compound, space group, system, functional, result, expt.
(001)-oriented tetragonal K2Na13 surface, P42/mnm, -, r2SCAN meta-GGA, surface energy γ 0.21 J m⁻², -
trigonal Mg3Sn3Sb2I12, P3m1, -, r²SCAN+rVV10, shear elastic modulus 9 GPa; tensile modulus 24 GPa, -
orthorhombic Ta2NiRhBe2, Cmcm, -, r2SCAN meta-GGA, bulk modulus K 216 GPa, -
rhombohedral Cs16Ag7Bi8InBr48, R-3, -, HSEsol, bandgap calculated with spin–orbit coupling (SOC) 1.12 eV; theoretical density 4.97 g cm⁻³; decomposition energy (negative if stable) 11 meV atom⁻¹, -
(01-12)-oriented rhombohedral Ga3O3N surface, R-3m, -, r2SCAN meta-GGA, valence band maximum below the vacuum level 5.94 eV, -
Aurivillius-phase SrBi2Ta2O9, Cmc21, -, r2SCAN meta-GGA, mean atomic volume 13.8 Å^3/atom, volume 13.65 Å³/atom (diffraction)
γ-MoC, P-6m2, dilute Cu solute, DFT-LDA, ΔH_sol(Cu) 3.81 eV; solution energy of Cu referenced to its chemical potential at saturation 3.81 eV; relaxation volume of the Cu solute -1.2 Å³; excess of the dissolution enthalpy at saturation over its element-referenced value 0.00 eV, -
monoclinic Cs3Ta14W8Sn2Sb4, C2/m, -, r²SCAN+rVV10, bulk modulus K 52 GPa, -
IrAsSe, P213, -, r2SCAN meta-GGA, theoretical min. direct gap 2.06 eV, -
Hf8Ti16TlC16S12, P-6m2, -, r2SCAN meta-GGA, net magnetic moment μ 0.00 μ_B/atom, -
cubic In, P4132, -, r²SCAN+rVV10, bulk modulus K 40 GPa, "In (fct, I4/mmm): bulk modulus 41.1 GPa"
monoclinic ordered Cu2Se0.375S0.625, P2, -, r2SCAN meta-GGA, theoretical density 6.42 g cm⁻³; decomposition energy (negative if stable) 42 meV atom⁻¹; cohesive energy 3.68 eV atom⁻¹, -
monoclinic Ag3SbO4, P2/c, -, r2SCAN meta-GGA, net magnetic moment μ 0.00 μ_B/atom, -
tetragonal MnFe6Co, P4/mmm, -, r2SCAN meta-GGA, E_form -0.02 eV atom⁻¹, -
CsHf20C16Sb8, P-3m1, -, r²SCAN+rVV10, shear elastic modulus 35 GPa; tensile modulus 91 GPa, -
MgAl2O4, P4122, Ge on Al's site, the study of a defect in HSE06 (with r²SCAN's lattice and size correction), "EC − ED (HSE06) 1.93 eV; acceptor transition level of the defect above the valence band maximum (HSE06) 5.12 eV; distance of the deepest charge transition level from the closer band edge, calculated with HSE06 1.93 eV", -
monoclinic MgCd2Te3, Cc, -, r²SCAN+rVV10, theoretical min. direct gap 1.79 eV, -
AgAu3Bi2, R-3m, -, r²SCAN+rVV10, net magnetic moment μ 0.00 μ_B/atom, -
tetragonal ScPd2, I4/mmm, -, r2SCAN meta-GGA, theoretical density 8.55 g cm⁻³; decomposition energy (negative if stable) 107 meV atom⁻¹; cohesive energy 4.88 eV atom⁻¹; Fermi-level density of states 0.59 per eV per atom, -
LiInHfTeSe6, C2, -, r²SCAN+rVV10, mean atomic volume 25.2 Å^3/atom, -
Fe3Co, P42/mmc, -, r2SCAN meta-GGA, E_form -0.13 eV atom⁻¹, -
rhombohedral HgTiS2, R-3m, -, r2SCAN meta-GGA, theoretical energy band gap 0.00 eV, -
triclinic Ga27As26N, P1, -, r2SCAN meta-GGA, mean atomic volume 22.2 Å^3/atom, -
tetragonal CsNi14Al8P2, P4/mmm, -, r2SCAN meta-GGA, bulk modulus K 98 GPa, -
tetragonal LaCuAl3, I4mm, -, r2SCAN meta-GGA, net magnetic moment μ 0.00 μ_B/atom, -
orthorhombic Mg2HfTe4, Cmmm, -, r²SCAN+rVV10, mean atomic volume 29.0 Å^3/atom, -
tetragonal MgGa3GeP5, I-42d, -, r2SCAN meta-GGA, mean atomic volume 20.9 Å^3/atom, -
SnTe2, I4/mcm, -, r²SCAN+rVV10, E_form -0.11 eV atom⁻¹, -
Ca3PbSnAs2Se2, R-3m, -, r²SCAN+rVV10, E_form -1.38 eV atom⁻¹, -
trigonal Zr4Tl2C2N, P-3m1, -, r2SCAN meta-GGA, theoretical density 8.95 g cm⁻³; decomposition energy (negative if stable) 88 meV atom⁻¹; cohesive energy 6.14 eV atom⁻¹; Fermi-level density of states 0.63 per eV per atom, -
(100)-oriented cubic Ag4Au9 surface, Fm-3m, -, r2SCAN meta-GGA, surface energy γ 1.02 J m⁻², -
orthorhombic BaLuAuSe3, Cmcm, -, r2SCAN meta-GGA, mean atomic volume 26.3 Å^3/atom, -